Simulation summary

Q: What does GGA-PBEsol give for BaMn₂Pb₂ (Fmmm)?
A: The volume is 26.8 Å³ per atom.

Task: estimate the r²SCAN result for BaSrSb₂O₄Cl₂ (Amm2).
Answer: volume 20.0 Å³ per atom

Task: estimate the r²SCAN result for MgCaSe2 (R3m).
Answer: volume 30.6 Å³ per atom

Q: What does GGA-PBEsol give for ZrIr₂Cu (P4/mmm)?
A: The volume is 14.8 Å³ per atom.

Q: What does GGA-PBEsol give for Li₂Ge₄Sb₅As (Cm)?
A: The volume is 27.7 Å³ per atom.

Q: What does GGA-PBEsol give for Ag₁₀PtAu (Fmmm) (-1.5% isotropic strain within the (100) plane)?
A: The volume is 16.3 Å³ per atom.

Q: What does GGA-PBEsol give for Ga₂BAs₃ (I4̄m2) (+3% isotropic strain within the (001) plane)?
A: The volume is 20.1 Å³ per atom.

Q: What does GGA-PBEsol give for FrTl₂NbS₄ (I4̄2m) (+0.8% [110] uniaxial strain)?
A: The volume is 30.8 Å³ per atom.

Task: estimate the r2SCAN+rVV10 result for Ba₄SnSiTe₈ (Pm).
Answer: volume 38.4 Å³ per atom

Experimentally, Cu3SbS4 (I-42m) has a volume of 19.49 Å³/atom (diffraction).
Q: What does HSE give for Cu₃SbS₄ (P4̄3m)?
A: The volume is 19.6 Å³ per atom.

Task: estimate the HISS result for PtPdZn (I4mm).
Answer: volume 14.3 Å³ per atom

Q: What does MACE-MPA-0 (machine-learned potential) give for Ca₃ZnO₄ (Cmmm)?
A: The volume is 13.1 Å³ per atom.

Task: estimate the HSE result for Rb₂Au₆SiGe (R3m).
Answer: volume 24.3 Å³ per atom

Q: What does LDA give for InAlSe2 (P-1)?
A: The volume is 25.0 Å³ per atom.

Q: What does r²SCAN give for Mg2Zn6S5Se3 (P3m1)?
A: The volume is 21.5 Å³ per atom.

Q: What does PET-OMat-S (machine-learned potential) give for LuNi₂Si₂ (I4/mmm) (-2% [100] uniaxial strain)?
A: The volume is 14.4 Å³ per atom.

Q: What does r2SCAN-L give for Mg₂HfTiO₆ (R3)?
A: The volume is 10.7 Å³ per atom.

In experiments on InS (Pnnm), the volume is 23.29 Å³/atom (diffraction).
Task: estimate the LDA result for orthorhombic indium monosulfide (Pnnm).
Answer: volume 22.1 Å³ per atom

Task: estimate the r²SCAN result for Y₃Si₂ (P4/mbm).
Answer: volume 23.9 Å³ per atom

In the lab, unstrained Ca3SnO (Pm-3m) shows a volume of 22.59 Å³/atom (diffraction).
Task: estimate the PET-OMat-S+D3(BJ) (machine-learned potential) result for antiperovskite Ca3SnO (Pm-3m) (+1.5% biaxial strain in the (110) plane).
Answer: volume 22.4 Å³ per atom

Q: What does N12 give for Ir₄Sb₃AsSe₄ (R3)?
A: The volume is 19.0 Å³ per atom.

Q: What does HSE give for Lu₅C (R3̄m)?
A: The volume is 26.0 Å³ per atom.

Task: estimate the GGA-PBEsol result for Ta₄Mo (R3̄m).
Answer: volume 17.1 Å³ per atom

Task: estimate the PET-OMAD-S+D3(BJ) (machine-learned potential) result for Hg₂Cd₂Se₃Te (Pm) (-1.5% isotropic strain within the (100) plane).
Answer: volume 28.4 Å³ per atom

Q: What does GGA-PBEsol give for MgPbSeS (P1) (remark: doubtful: it relaxed to a cell whose proportions differ from the given one's by over 8%)?
A: The volume is 24.9 Å³ per atom.

As measured, SrO (Fm-3m) has a volume of 17.01 Å³/atom (diffraction).
Q: What does N12 give for NaCl-type strontium oxide?
A: The volume is 16.8 Å³ per atom.

Task: estimate the SevenNet-0 (machine-learned potential) result for BaSr₃Ag₄Se₆ (Cm).
Answer: volume 27.0 Å³ per atom

Task: estimate the optPBE-vdW result for discandium carbide (P3̄m1).
Answer: volume 18.1 Å³ per atom

Task: estimate the HISS result for cubic Mn₂RuSn (F4̄3m) (-1.5% isotropic strain within the (111) plane).
Answer: volume 15.7 Å³ per atom

Task: estimate the MACE-MPA-0 (machine-learned potential) result for SiGe (R3) (at 2.5 GPa).
Answer: volume 19.2 Å³ per atom

Q: What does PET-OMat-S+D3(BJ) (machine-learned potential) give for SnGeSe4 (C2/m)?
A: The volume is 23.9 Å³ per atom.

Task: estimate the r²SCAN result for GaAlB2As4 (Cm).
Answer: volume 17.9 Å³ per atom